When ThCr2Si2-type BaRh2As2 (space group I4/mmm) is calculated with r²SCAN, the unit cell dimension a is 4.052 angstrom and the lattice constant c is 13.04 angstrom. Measurements on BaRh2As2 (I4/mmm) find a = 4.053, c = 12.77 Å (tetragonal ThCr2Si2 type, single crystal X-ray diffraction).
We ran GGA-PBE on ScAlO3 (space group C2/m, no. 12) and found that its enthalpy of formation is -3.19 eV atom⁻¹.
When PtNiSi (space group I-4m2, no. 119) is calculated with GGA-PBE, the electronic DOS in a window of about ±0.4 eV centered on the Fermi energy is 0.435 states/eV per atom.
We ran PBE+D3 on GaB2As3(100) surface (space group Imm2, no. 44) (7.2 Å film) and found that its electron affinity (EA) is 4.57 eV.
We ran PET-MAD-S 1.6 (machine-learned potential) on KRbWCl6 (space group F-43m, no. 216) and found that its highest zone-center phonon frequency of the computed cell is 348.8 cm-1.
When HgMgS2 (space group P4/mmm, no. 123) is calculated with GGA-PBEsol, the electronic DOS in a window of about ±0.2 eV centered on the Fermi energy is 0.223 states/eV per atom and the average electron speed at the Fermi level is 5.895 10⁵ m/s.
When O substituting for S in orthorhombic SiS2 (space group Ibam) (1 in 24) is calculated with PBE+D3(BJ), the unit cell dimension a is 5.304 angstrom, the unit-cell parameter b is 9.701 angstrom, the lattice constant c is 5.474 angstrom, the average distance from the dopant site to its 2 nearest neighbors is 1.681 angstrom and the relative change in volume per atom is -0.952 %.
We ran r²SCAN on WZ InP(10-10) surface (7.1 Å film) and found that its E_surf is 0.61 J/m^2. Experiment gives InP (F-43m) a surface energy of 0.86 J/m² (single crystal, (110) face, indentation bend fracture).
When Co2TiSnO6 (space group R3, no. 146) is calculated with GGA-PBE, the highest zone-center phonon frequency of the computed cell is 610.0 cm-1, the maximum local spin moment is 2.482 Bohr magnetons and the ΔE_mix vs. R-3 CoTiO3 and R-3 CoSnO3 is 27.48 meV atom⁻¹.
When NbN(110) surface (space group I4_1md, no. 109) (5.1 Å film) is calculated with r²SCAN, the theoretical lowest direct band-gap energy E_dir is 0.398 eV.
We ran PET-OMat-S (machine-learned potential) on Sc2Ge2Se5 (space group P-3m1, no. 164) (remark: doubtful: it includes the strain energy of another functional's geometry) and found that its enthalpy of formation is -0.98 eV atom⁻¹.
When the (010) surface of LaPt2GeSi (space group Pmm2) (15.1 Å film) is calculated with GGA-PBE (remark: doubtful: it includes the strain energy of another functional's geometry), the E_surf is 1.08 J/m^2.